1. AlMo$_{4}$Ti$_{5}$ [P4/mmm]: r2SCAN+SOC mean atomic volume 16 Å³/atom
2. TiSnCl$_{6}$ [Fm$\bar{3}$m]: SevenNet-0 (machine-learned potential) mean atomic volume 36 Å³/atom
3. Al$_{2}$NiCo [Pmma], (010)-plane biaxial strain: -1%: DFT (PBEsol) mean atomic volume 11 Å³/atom
4. Ni$_{7}$Mn [P$\bar{6}$m2]: HSE06 hybrid DFT (remark: doubtful) mean atomic volume 11 Å³/atom
5. Cs2UI6 [Fm-3m]: PET-OMat-S (machine-learned potential) mean atomic volume 51 Å³/atom
6. PbSnPd$_{5}$ [P4/mmm]: r2SCAN meta-GGA mean atomic volume 18 Å³/atom
7. 36H-SiC [P3m1], (0001)-plane biaxial strain: -1.5%: HSE06 hybrid DFT mean atomic volume 10 Å³/atom; vs measured: unstrained SiC (P3m1): volume = 10.33 Å³/atom (diffraction)
8. LaCrCl2F4 [I4/mmm], +2% biaxial strain in the (001) plane: r2SCAN+rVV10 mean atomic volume 24 Å³/atom
9. BaVO3 [P21/m]: DFT (PBEsol) mean atomic volume 17 Å³/atom
10. Co$_{6}$Mn$_{5}$Ge [Immm]: DFT (PBEsol) mean atomic volume 11 Å³/atom
11. SnIn$_{2}$ [Fm$\bar{3}$m]: r2SCAN meta-GGA mean atomic volume 31 Å³/atom
12. Ga$_{4}$SbAs$_{3}$ [Cm], +1.5% strain applied along the [001] axis: DFT-LDA mean atomic volume 24 Å³/atom